DFT results

PBEsol, Reuss's bound at 300 K predicts that L21 Mn$_{2}$TiSi has a Reuss bulk modulus at 300 K by PBEsol of 217.9 GPa.
r²SCAN+U predicts that Bi$_{4}$Ni$_{4}$O$_{11}$ (space group Pnma) has a largest atomic moment of 1.67 μB, a magnetisation of 0.00 T and a lead of parallel spins over the best other order of -14.3 meV per magnetic atom.
an independent-particle absorption spectrum with spin-orbit coupling (r²SCAN, with HSE06's shift) gives CaSnTe2 (space group C2/c) (gap: HSE06, wavelength: 1064, thickness: 500) a calculated height of the onset of absorption above the band gap with spin-orbit coupling of 0.08 eV, a refractive index at 1064 nm with spin-orbit coupling of 3.99 and a birefringence at 1064 nm with spin-orbit coupling of 0.084.
the bands' velocities (r²SCAN, with PBEsol's spin-orbit correction) gives BiTh$_{3}$Te$_{2}$ (space group P4/mmm) (spin-orbit: if heavy) a plasma energy in r2SCAN, with any correction for spin-orbit coupling of 3.53 eV.
phonons alone in r²SCAN, at 300 K gives Sc$_{3}$CuAl$_{7}$Ge (space group Pmmm) a mean free path of electrons at 300 K in r2SCAN of 13.0 nm.
r²SCAN+U gives Tl$_{2}$MoO$_{4}$ (thallium(I) molybdate) (space group C2) a volume of 20 Å³/atom. Experimentally, Tl2MoO4 (P-3m1) has a volume of 19.68 Å³/atom (350 K, diffraction).
r²SCAN+rVV10 predicts that the (111) BaAg$_{2}$S$_{2}$ surface (space group Pnma) has a surface energy of 0.7 J/m2.
r2SCAN predicts that Re8OsPt (space group P21/m) has a net moment of 0.0 μB/atom.
r2SCAN predicts that LaIrSb3 (space group Pbcm) has an energy of formation of -0.8 eV/atom.
HSE06 gives NaLaZr$_{2}$N$_{4}$ (space group R-3m) a calculated band gap of 2.0 eV.
r2SCAN predicts that K$_{2}$Ta$_{2}$O$_{5}$ (space group P4$_{2}$/mmc) has an energy of formation of -2.6 eV/atom.
r²SCAN+rVV10 gives the (100) GeIr$_{2}$S$_{3}$ surface (space group P2$_{1}$) a surface energy of 1.2 J/m2.
Boltzmann equation in r²SCAN+rVV10 predicts that Al$_{2}$Si$_{4}$O$_{10}$(O$_{2}$) (space group P-1) has a share of the lattice thermal conductivity that is tunnelling between modes at 300 K by the Boltzmann equation in r2SCAN of 2.00 %, a ratio of the best direction's lattice thermal conductivity to the worst's at 300 K by the Boltzmann equation in r2SCAN of 12.58, a lattice thermal conductivity in its worst direction at 300 K by the Boltzmann equation in r2SCAN of 2.45 W/(m K), a mean width of the phonons, as a share of their frequency, at 300 K by the Boltzmann equation in r2SCAN of 1.00 % and a mean lattice thermal conductivity in r2SCAN with dispersion forces at 300 K of 19.74 W/(m K).
r2SCAN gives Mg2Cu3Al (space group R-3m) a volume of 15 Å³/atom.
r²SCAN+rVV10 predicts that Sb$_{2}$Se$_{5}$ (antimony(V) selenide) (space group Cc) has a density of 4.73 g/cm³, an energy above competing phases of 94 meV/atom and a cohesive energy of 2.84 eV/atom.
r2SCAN gives gamma-BiBO (space group P2$_{1}$/c) an energy of formation of -2.2 eV/atom.
r2SCAN predicts that Zr3Nb4Zn2 (space group I4/mmm) (spin-orbit: if heavy) has a logarithmic mean energy of the phonons that couple in r2SCAN, with any correction for spin-orbit coupling of 13.5 meV, a London penetration depth without defects in r2SCAN, with any correction for spin-orbit coupling of 60 nm, a coherence length without defects in r2SCAN, with any correction for spin-orbit coupling of 35 nm, a spread of the superconducting gap over the Fermi surface in r2SCAN, with any correction for spin-orbit coupling of 60 %, a product of λ and the phonons' mean square energy in r2SCAN, with any correction for spin-orbit coupling of 238 meV² and a depairing current density without defects of 81 MA/cm².
PBEsol gives spinel dilithium molybdate (window: 700 1400) a strongest Raman line between 700 and 1400 cm⁻¹ of 896 cm⁻¹, a scattering efficiency of the strongest Raman line between 700 and 1400 cm⁻¹ of 333.3 10⁻⁹ per cm and steradian, a scattering efficiency of all the Raman lines between 700 and 1400 cm⁻¹, longitudinal ones aside of 402.5 10⁻⁹ per cm and steradian, a share of the strongest Raman line between 700 and 1400 cm⁻¹ in the spectrum's area of 49 % and a highest vibration at Γ, without the longitudinal shift of 896 cm⁻¹.
r²SCAN+rVV10 gives the (011) Rb$_{2}$CdGeTe$_{4}$ surface (space group Fddd) a surface energy of 0.2 J/m2.
r2SCAN predicts that CoSbSe (space group P2$_{1}$3) has a net moment of 0.0 μB/atom.
r²SCAN+rVV10 gives Ca$_{4}$YAsS$_{4}$ (space group Immm) a calculated band gap of 0.5 eV.
HSE06 predicts that Ag$_{3}$Mg$_{2}$AuGe$_{2}$Te$_{8}$ (space group P-4) has a calculated band gap of 0.9 eV.
anisotropic Eliashberg theory in r²SCAN gives Tm$_{4}$PtAl (space group F-43m) a superconducting temperature by anisotropic Eliashberg theory in r2SCAN of 1.7 K.
r2SCAN gives Ti7MoN8 (space group Fm-3m) an energy above competing phases of 29 meV/atom and a states at Fermi level of 0.40 per eV per atom.